RbBaP (space group P4/nmm) by r²SCAN+rVV10 -> ΔEf -0.82 eV per atom
Rb2Zn2P2Cl (space group I4/mmm) by DFT-PBEsol -> ΔEf -0.76 eV per atom
Sc3SiB5 (space group P-3m1) by r²SCAN+rVV10 -> ΔEf -0.76 eV per atom
HfBeB (space group P-6m2) by optB86b-vdW -> ΔEf -0.63 eV per atom
Pt5SeS4 (space group P42/m) by DFT-r2SCAN -> ΔEf -0.51 eV per atom
SnGe3B12 (space group Ima2) by DFT-r2SCAN -> ΔEf 0.03 eV per atom
Fe2Ni (space group I4/mmm) by DFT-r2SCAN -> ΔEf -0.05 eV per atom
AgAlTeS (space group Cc) by r²SCAN+rVV10 -> ΔEf -0.62 eV per atom
lutetium oxide (space group C2/m) by PBE0 -> ΔEf -3.59 eV per atom [experiment: Lu2O3 (Ia-3): formation enthalpy -1877 kJ/mol, or -3.891 eV/atom (powder, 298.15 K, assessed combustion calorimetry)]
Mg4CuAg3Sb4 (space group P-43m) by DFT-r2SCAN -> ΔEf -0.28 eV per atom
Ca2NiCoN2 (space group P42/mnm) by DFT-r2SCAN -> ΔEf -0.73 eV per atom
Ca2(CN2)Cl2 (space group C2/m) by r²SCANh -> ΔEf -1.79 eV per atom
GaAl3 (space group P63/mmc) by DFT-r2SCAN -> ΔEf 0.05 eV per atom
NbV3O4(PO4)4 (space group I4) by r²SCAN+U -> ΔEf -2.49 eV per atom
Cu3Pa7O19 (space group P63/m) by r²SCAN+U -> ΔEf -3.40 eV per atom
MgBe4Te4S (space group R3m) by r²SCAN+rVV10 -> ΔEf -0.70 eV per atom
Ba3Hf2TiS9 (space group P63/mmc) by DFT-r2SCAN -> ΔEf -2.04 eV per atom
sodium metavanadate (space group Cc) by DFT-r2SCAN -> ΔEf -2.46 eV per atom [experiment: NaVO3 (C2/c): formation enthalpy -1145.8 kJ/mol (298 K)]
FeZn3 (space group R-3m) by DFT-r2SCAN -> ΔEf 0.01 eV per atom
lithium sulfide (space group P63/mmc) by r²SCAN+D4 -> ΔEf -1.33 eV per atom [experiment: Li2S (Fm-3m): formation enthalpy -106.7 kcal/mol (298 K)]
Pt3SnO8 (space group Pm) by DFT-r2SCAN -> ΔEf -0.88 eV per atom
BaZnSnS4 (space group Ama2) by r²SCAN+rVV10 -> ΔEf -1.24 eV per atom
L10 PtCd by DFT-r2SCAN -> ΔEf -0.41 eV per atom
Li3MgGeP3 (space group Cm) by DFT-r2SCAN -> ΔEf -0.61 eV per atom